GFN1-xTB (tight binding) predicts that ZrTi$_{6}$N$_{7}$ [R$\bar{3}$m] has a mean atomic volume of 9.2 Å^3/atom.

GGA-PBEsol gives W5Ge3 [P63/mcm] (+0.75% biaxial strain in the (0001) plane) an electronic DOS in a window of about ±0.4 eV centered on the Fermi energy of 0.703 states/eV per atom, a strain energy E$_{s}$ of 2.658 meV atom⁻¹ and a mean in-plane normal stress in the tension-positive convention of 3.562 GPa.

GGA-PBEsol gives Al$_{2}$PAs [P3m1] ([0001] axis strained uniaxially by -2.4%) a lowest optical-branch frequency at the BZ center (negative for an imaginary mode) of 77.70 cm-1 and an ε$_{∞}$ (isotropic average) of 8.943.

GGA-PBEsol gives CdZnTe$_{2}$ [Pmm2] (+0.5% (001) biaxial strain) a m$_{h}$* (harmonic average over directions) of 0.150 mₑ.

GGA-PBE predicts that Pb$_{2}$SnTiO$_{6}$ [P4/mmm] (remark: without LO-TO splitting) has a top zone-centre optical mode of 697 cm-1.

LDA+U gives Cd$_{4}$S$_{3}$Se [P3m1] a mean atomic volume of 24.8 Å^3/atom.

GGA-PBE gives SnGe$_{6}$SeTe$_{6}$ [Cm] ([100] axis strained uniaxially by +4.5%) a lattice parameter a of 8.034 angstrom, a unit-cell edge length b of 4.218 angstrom, a unit-cell edge length c of 24.34 angstrom, a mass density of 5.705 g cm⁻³, a mean distance to the closest neighbouring atom of 2.804 angstrom and a minimum first-shell coordination distance d$_{min}$ of Te of 2.818 angstrom.

HSE predicts that sulvanite Cu$_{3}$NbSe$_{4}$ [P$\bar{4}$3m] has a calculated E$_{g}$^dir of 2.749 eV. Experiment gives it a smallest direct gap of 2.45 eV (powder, optical absorption).

GGA-PBEsol predicts that In2AsSb [P-4m2] (+1% biaxial strain in the (001) plane) has a mean atomic volume of 31.6 Å^3/atom.

GGA-PBE gives MgSi2 [R-3m] (-0.8% uniaxial strain along [0001]) an electronic DOS in a window of about ±0.2 eV centered on the Fermi energy of 0.265 states/eV per atom and a mean Fermi velocity ⟨v$_{F}$⟩ of 7.982 10⁵ m/s.

PET-MAD-S 1.6+D3(BJ) (machine-learned potential) predicts that 21R-SiC ([0001] axis strained uniaxially by +4.5%) has a strain energy E$_{s}$ of 30.52 meV atom⁻¹ and a uniaxial normal stress (compression negative) of 20.97 GPa.

LDA predicts that RuPt$_{3}$Ni$_{4}$Si$_{8}$ [Pm] has a calculated energy band gap of 0.00 eV.

mBJ predicts that CdZn$_{4}$S$_{5}$ [R3m] has a m$_{h}$* (harmonic average over directions) of 0.808 mₑ.

r²SCAN predicts that an isolated sheet of NaBiCl$_{4}$ has an ionisation energy of 7.76 eV.

GGA-PBE gives AuPd [P4/mmm] (keeping the AuCu lattice) a C$_{33}$ of 277.8 GPa, a C$_{44}$ of 122.3 GPa, an unscreened plasma energy averaged over polarisation directions of 6.767 eV, a Drude plasma frequency for light polarized in the basal plane of 6.907 eV, a c-axis unscreened plasma energy of 6.479 eV and a directionally averaged resistivity–mean free path product of 8.279 10⁻¹⁶ Ω m².

rev-vdW-DF2 gives Y$_{2}$InN$_{3}$ [C2/c] (remark: doubtful: it includes the strain energy of another functional's geometry) a formation energy from the elements of -1.27 eV atom⁻¹.

r²SCAN gives Ge2Si [P3m1] (-2% uniaxial strain along [11-20]) a mean atomic volume of 21.5 Å^3/atom.

LDA predicts that PbZrO$_{3}$ [P4mm] has a calculated E$_{g}$^dir of 2.525 eV.

r²SCAN gives CaPbHfTiO6 [Pm] (at 3 GPa) (remark: doubtful: the cells may differ in a second way, such as a distortion that only some of them made, so their differences needn't come from the stated change) a lattice parameter a of 3.985 angstrom, a unit-cell edge length b of 3.950 angstrom, a unit-cell edge length c of 8.091 angstrom, a mass density of 7.428 g cm⁻³, a mean distance to the closest neighbouring atom of 2.026 angstrom and a minimum first-shell coordination distance d$_{min}$ of O of 1.783 angstrom.

PBE+D3 gives AuBr [F$\bar{4}$3m] a mean atomic volume of 29.2 Å^3/atom. When AuBr (I41/amd) is measured, the volume is 27.85 Å³/atom (diffraction).

GGA-PBEsol gives Bi2RuFeO6 [R3] (remark: doubtful) a mean atomic volume of 12.1 Å^3/atom.

GGA-PBEsol predicts that rock-salt CrN [Fm-3m] (remark: not the ground state) has a C$_{12}$ of 85.32 GPa, a C$_{44}$ of 64.96 GPa, a largest local spin magnetic moment μ$_{spin}$ of 1.834 μB, a Voigt-Reuss-Hill Poisson ratio ν$_{VRH}$ of 0.291, a polycrystalline longitudinal sound velocity of 7.088 km/s and a transverse elastic wave velocity in the polycrystal of 3.847 km/s. In experiments on it, the ordered moment is 2.4 μB (for Cr, in the orthorhombic phase below the Néel point, by neutron diffraction). In experiments on CrN (Fm-3m), the Poisson's ratio is 0.22 (film).

GLLB-SC predicts that AlBAs$_{2}$ [R3m] has a calculated E$_{g}$^dir of 0.762 eV.

HSE06@PBE predicts that GaAl$_{2}$N$_{3}$ [Cmc2$_{1}$] (-1.6% (001) biaxial strain) has a calculated E$_{g}$^dir of 4.833 eV. When GaAl2N3 (alloy, P63mc) is measured, the band gap is 4.87 eV (film, optical transmittance and reflectance).